At the HISS level, O-deficient site (V_O) with added N close to the a-HfO<sub>2</sub>/a-In<sub>2</sub>O<sub>3</sub> interface (1.3 Å into the amorphous In2O3 from interface 1) (remark: one site in one model; shallow levels aren't counted; includes a wider rearrangement of the stack) shows a stable charge with the Fermi level at the VBM of amorphous In2O3 of 4 e and a stable charge with the Fermi level at the CBM of amorphous In2O3 of 3 e.
According to HSE06 ΔSCF on r2SCAN+rVV10 geometries, a C atom (in C2H6InO3; bonded to 3 H and In) of the adsorbed product of the step O-InMe2* + O3 → O-InMe(CH2-OOOH)* (earlier: InMe3 binds at O-H and loses Me as CH4) on α-cristobalite SiO<sub>2</sub>(101) with 4.9 Q³ silanols/nm² (coverage 0.61 per nm²) (remark: its lab check passed, but had no case like this; the product may have lower forms) has a core-level C 1s binding energy (from the vacuum level of the adsorbate-free surface, calibrated to one measured line) of 289.48 eV.
At the HSE06 on r2SCAN+rVV10 geometries level, polar orthorhombic (Pca21) ZrO2 with Gd on 6.25% of the cation sites and compensating vacancies on 1.56% of the O sites ((111) film at -1% biaxial strain, one quasi-random Zr30Gd2O63 cell) (remark: not checked against measurements; 4f levels left out) shows a theoretical band gap (counting any defect levels) of 5.06 eV.
According to ωB97M-V//ωB97X-D3(BJ), the gas-phase dissociative ionization e⁻ + YBr2(NH2) → YBr(NH2) + Br⁺ + 2 e⁻ (remark: not checked against measurements) has a thermochemical threshold energy at 0 K of 16.46 eV.
At the HSE06 ΔSCF on r2SCAN geometries level, the nearest metal to an H on metal at an O vacancy holding one H (charge -1; with two electrons trapped on metals) in amorphous ternary oxide containing indium and gallium in a mole ratio of 1 to 1 (remark: not checked against measurements; a learned potential made the glass; without the cell's charged background, about 0.2 eV higher per unit of positive charge; some sites may ionize in a larger cell; most sites are probably less stable than at charge +1) shows a core-level Ga 2p binding-energy shift (relative to its element's mean in the defect-free film, mean over 7 sites where that is Ga) of -0.11 eV, a core-level Ga 2p binding-energy shift (relative to its element's mean in the defect-free film, lowest of 7 sites where that is Ga) of -0.41 eV and a core-level Ga 2p binding-energy shift (relative to its element's mean in the defect-free film, highest of 7 sites where that is Ga) of 0.11 eV.
According to harmonic transition-state theory on r2SCAN+rVV10//rev-vdW-DF2, CH<sub>3</sub>C(O)CC(CH<sub>3</sub>)O(ads) → CH<sub>3</sub>CCC(CH<sub>3</sub>)O(ads) + O(ads) on Al-terminated RuAl(100) (remark: the same calculation in rev-vdW-DF2 missed its lab check on barriers) has a log10 of the forward rate constant in s⁻¹ (200 °C) of 0.1, a log10 of the forward rate constant in s⁻¹ (300 °C) of 2.3, a log10 of the forward rate constant in s⁻¹ (400 °C) of 3.8 and a log10 of the backward rate constant in s⁻¹ (300 °C, per site at unit coverages) of 6.5.
At the transition-state theory on ωB97M-V//PBE0-D3(BJ) with Lindemann falloff level, the gas-phase reaction Al(CH3CH(CH2)CH3)2I → AlH(CH3CH(CH2)CH3)I + CH3C(CH2)CH3 (remark: this method missed its lab check on main-group rates; the saddle lies below the separated products) shows a log10 of the rate constant in s⁻¹ (300 °C, in 100 Pa of N2) of 2.7.
At the transition-state theory on optB88-vdW//r2SCAN+rVV10 (no better than guessing on published processes) level, the initial uptake of MoCl5 after the inhibitor trimethoxy(propyl)silane (100 Pa; a layer with a one-molecule gap in each cell wherever it stays) on Cu<sub>2</sub>O(100) representing native copper oxide (bridging OH density 5.6 nm⁻²) versus a-SiO<sub>2</sub> (OH density 4.1 nm⁻²) (precursor at 10 Pa) (remark: r2SCAN+rVV10 missed its lab check on sticking probabilities; first steps on ideal surfaces, not a film's selectivity; one patch of a glass that a learned potential made; the slab has a lower form; this approach missed its lab check on selectivity; uptake on SiO2 may be too low; uptake on oxidised Cu may be too high) shows a log10 of the uptake rate on oxidised Cu over that on SiO2 (250 °C) of 2.3, a log10 of the uptake rate on oxidised Cu over that on SiO2 (400 °C) of 2.9 and a log10 of the uptake rate on oxidised Cu over that on SiO2 (550 °C) of 1.0.
At the DFT-r2SCAN level, an In atom (bonded to 4 O; 3.52 Å from the defect) at an O vacancy (charge 0; the missing O was bonded to 1 In, 1 Ga and 1 Zn; nearest metals Ga at 1.4 Å, In at 1.8 Å, Zn at 2.5 Å, In at 3.5 Å and In at 3.5 Å) in amorphous mixed oxide of indium, gallium and zinc in the atomic proportions 1:1:4 (remark: not checked against measurements; a learned potential made the glass; with the core hole its sign may differ) shows an initial-state In 1s binding-energy shift (relative to its element's mean in the defect-free film) of 0.21 eV and an initial-state In 1s binding-energy shift (relative to the same atom without the defect) of -0.12 eV.
At the r2SCAN+rVV10 level, the reaction N-H* + Hf(MeCp)2Me2 → N-Hf(MeCp)Me2* + MeCpH (Hf(MeCp)2Me2 = dimethylbis(methylcyclopentadienyl)hafnium) on a-Si<sub>3</sub>N<sub>4</sub> with 4.3 NH<sub>2</sub>/nm² and 4.3 NH/nm² (2.33 nm² cell) (remark: not checked against measurements; its edge-sharing tetrahedra may be unusually reactive; one patch of a glass that a learned potential made; the slab has a lower form) shows a reaction energy (from the separated reactants to the adsorbed products) of -0.20 eV, a reaction energy (from the separated reactants to the separated products) of 0.38 eV and a desorption energy of the gaseous product of 0.58 eV.
At the DFT-r2SCAN level, a C-on-O substitution in monoclinic HfO<sub>2</sub> (on the O site with 4 Hf neighbours at a mean 2.20 Å, net spin 0 μB at charge 0 and 1 μB at charge -1) (remark: one charge is never the lowest (negative U); the spin is unsure) shows a mass-weighted displacement ΔQ between the charge states (0/-1) of 6.74 amu^½ Å and a largest displacement of an atom between the charge states (0/-1) of 0.69 Å.
According to HSE06 on r2SCAN geometries, an O atom (neighbours Ga at 1.86 Å (which has 4 O), Zn at 2.03 Å (5 O), Zn at 2.05 Å (4 O), In at 2.21 Å (5 O); 2.35 Å from the defect) at interstitial H (charge -1; as H on metal; nearest metals Zn at 1.7 Å, In at 1.8 Å, Zn at 2.8 Å, In at 2.8 Å and Ga at 2.9 Å) in non-crystalline InGaZnO<sub>4</sub> (remark: such values missed their lab check; a learned potential made the glass; usually not the lowest form at this charge; the sign means little, as η is near 1) has a quadrupole coupling C_Q of ¹⁷O of 1.26 MHz and a field-gradient asymmetry η of 0.98.
At the HSE06 on r2SCAN geometries level, rhombohedral Al<sub>2</sub>O<sub>3</sub> in R-3c (corundum-type structure, in tension along [10-11], other stresses relaxed) (remark: on a coarse k-mesh that may miss the band edges) shows a band gap (at r2SCAN's highest stress) of 6.61 eV.
According to DFT-r2SCAN, tetragonal LuOs<sub>2</sub>Si<sub>2</sub> in I4/mmm has a lattice constant a of 4.1442 Å and a lattice constant c of 9.4792 Å. Experimentally, it has a = 4.12, c = 9.573 Å.
According to rev-vdW-DF2, atomic H on W(110) has a shortest bond from adsorbate H to surface W of 1.92 Å.
According to ωB97M-V//ωB97X-D3(BJ), the gas-phase ion-pair formation e⁻ + CF2=C=CF2 → C3F3⁺ + F⁻ + e⁻ (parent molecule: tetrafluoroallene) (remark: not checked against measurements) has a thermochemical threshold energy at 0 K of 9.81 eV.
At the DFT-PBEsol level, Ruddlesden-Popper Ca3Hf2O7 ((001) film at +2% biaxial strain, space group Cmc21, the ideal Ruddlesden-Popper cell's axes a ≤ b) (remark: not checked against measurements) shows a mean polar displacement of Hf along a of 0.046 Å, a mean polar displacement of Hf along b of 0.046 Å, a mean polar displacement of Hf along c of 0.000 Å and an ionic polarization from formal charges of 14.7 μC/cm².
According to r2SCAN+rVV10, the reaction Sc-O + H2O → Sc-OH + H-O of one molecule with one Sc-O bond in glassy Sc<sub>2</sub>O<sub>3</sub> (at one 2.14 Å bond picked as typical, with the attacked Sc bonded to 6 O, and the leaving O to 4 Sc at angles of 97°, 98° and 118° to the bond, in the product) (remark: a learned potential made the glass; other bonds change too; the attacked bond doesn't fully break) has a Bader charge of the attacked Sc of 2.05 e, a Bader charge of the leaving O of -1.41 e, a Bader charge of the molecule's O of -1.38 e and a Bader charge of the transferred H of 0.63 e.
At the PBE0-D3(BJ) on r2SCAN+rVV10 geometries level, one H2O molecule in glassy HfSiO<sub>4</sub> (at one cell's lowest site, centred 2.44 Å from the nearest atom of the undisturbed glass, closest contact H to O 1.57 Å) (remark: not checked against measurements; a learned potential made the glass; bonds of the glass change; for the intact gas, which may also react with the glass) shows a solution energy (from the free gas, negative if bound) of -1.26 eV.
At the PBEsol ΔSCF on r2SCAN+rVV10 geometries level, an I atom (bonded to 3 Ir of the surface; one of 2 alike) of reacted TiI4 (split into I2Ti (on Ir) and 2 × I (on Ir)) on bare Ir(111) surface (coverage 0.98 per nm²) (remark: its lab check passed, but had no case like this; other products may be lower) shows a core-level I 3d5/2 binding energy (from the Fermi level, calibrated to one measured line) of 619.83 eV.
According to ωB97X-D3(BJ), gaseous SnH2⁻ (doublet, anion of: tin dihydride) has a Hirshfeld charge on the Sn atom of -0.59 e, a Hirshfeld charge on each H atom of -0.20 e, a Hirshfeld spin population on the Sn atom of 0.95 and a Hirshfeld spin population on each H atom of 0.03.
At the r2SCAN+rVV10 level, N<sub>2</sub>H<sub>4</sub> adsorbed on the clean anatase TiO<sub>2</sub>(101) surface (coverage 0.86 per nm², intact) shows an adsorption energy (negative if bound) of -1.46 eV.
According to ωB97M-V/SMD//B3LYP-D4, the second transition state in the aqueous cleavage of the Ge-Ge bond of GeHF2-GeH3 (a cluster model of germanium) by HF (3 further explicit waters, etchant at 1 mol/L, associative path; at this point: Ge-Ge breaks) (remark: the vibrations don't confirm a saddle) has a Ge-Ge Wiberg bond order (bond to the leaving group) of 0.07, an intrinsic atomic orbital charge on the central Ge of 1.68 e and an intrinsic atomic orbital charge on the leaving Ge of -0.35 e.
At the DFT-r2SCAN level, an O self-interstitial next to an Al-on-La substitution in hexagonal La<sub>2</sub>O<sub>3</sub> (in its lowest form at each charge) (remark: the pair may not be bound; not checked against measurements) shows a transition level above valence band (+1/0) of 0.41 eV, a pressure coefficient of the transition level's height above the valence band (+1/0) of -29 meV/GPa and a pressure coefficient of the transition level's depth below the conduction band (+1/0) of 30 meV/GPa.